First-principles data

| Crystal | Symmetry | Case | Theory | Remark | Volume [Å^3/atom] | measured |
|---|---|---|---|---|---|---|
| ruthenium tetraboride | Pnnm, orthorhombic | P = 2 GPa | PBE | - | 8.2 | - |
| MnVZr | Imma, orthorhombic | - | MACE-MPA-0 (machine-learned potential) | - | 15.4 | - |
| InPdK | F-43m, cubic | - | PBE | - | 29.0 | - |
| In5AlN6 | R3 | - | PBEsol | - | 14.5 | - |
| TiHfSrBaO<sub>6</sub> | F-43m, cubic | - | r2SCAN | - | 13.3 | - |
| ZrZnCSe | P3m1, trigonal | - | r2SCAN+SOC | - | 19.6 | - |
| L10 PtNi | P4/mmm | at 8 GPa | MEAM (force field) | - | 12.6 | - |
| trigonal elemental selenium | P3<sub>2</sub>21, trigonal | - | PET-OMAD-S+D3(BJ) (machine-learned potential) | doubtful: it relaxed to a cell whose proportions differ from the given one's by over 8% | 22.4 | volume = 27.10 Å³/atom (diffraction) |
| Al<sub>3</sub>InAs<sub>4</sub> | P2/m, monoclinic | - | PBEsol | - | 19.4 | - |
| C15 Laves phase BaPd2 | Fd-3m | +0.8% biaxial strain in the (001) plane | PBEsol | - | 21.0 | - |
| CuAg<sub>2</sub>Co | R3m, rhombohedral | uniaxially strained by -2% along [0001] | PET-OMat-S (machine-learned potential) | - | 14.6 | - |
| cubic CsPbBr3 | Pm-3m | at 0.5 GPa | PBE | - | 42.2 | CsPbBr3 (Pm-3m) at ambient pressure: volume = 40.45 Å³/atom (diffraction) |
| ZrHfSiGeO<sub>8</sub> | I-4m2, tetragonal | - | PET-MAD-S 1.6 (machine-learned potential) | - | 11.3 | - |
| Sn<sub>2</sub>CuAu | P-3m1, trigonal | uniaxially strained by -3% along [1-100] | PBE | - | 21.3 | - |
| ZnCdMg<sub>2</sub>O<sub>4</sub> | P4/mmm, tetragonal | P = 6 GPa | PBEsol | - | 10.3 | - |
| Ga<sub>2</sub>CS | R3m, rhombohedral | uniaxially strained by -2% along [0001] | PBE | - | 16.3 | - |
| VAlN<sub>2</sub>H | P-6m2, hexagonal | - | PET-OMat-S (machine-learned potential) | - | 9.0 | - |
| In2PSb | P-4m2 | - | LDA | - | 29.1 | - |
| WTa<sub>4</sub>C<sub>5</sub> | I4/m, tetragonal | - | PBE | - | 11.1 | - |
| Na<sub>3</sub>OCl | Pm-3m, cubic | - | LDA | - | 16.9 | volume = 18.18 Å³/atom (diffraction) |
| brookite TiO2 | Pbca | -0.8% biaxial strain in the (010) plane | rigid-ion Morse (force field) | - | 10.7 | unstrained TiO2 (Pbca): volume = 10.72 Å³/atom (diffraction) |
| tetragonal perovskite barium metatitanate | - | under biaxial strain of -2% in the (001) plane | CHGNet 0.3.0+D3(BJ) (machine-learned potential) | - | 12.9 | unstrained BaTiO3 (P4mm): volume = 12.86 Å³/atom (diffraction) |
| Hg6SSe2Te3 | P3m1 | - | Stillinger-Weber (force field) | - | 30.2 | - |
| Nb<sub>2</sub>RuVO<sub>8</sub> | Immm, orthorhombic | under biaxial strain of +2% in the (001) plane | MACE-MPA-0 (machine-learned potential) | - | 11.9 | - |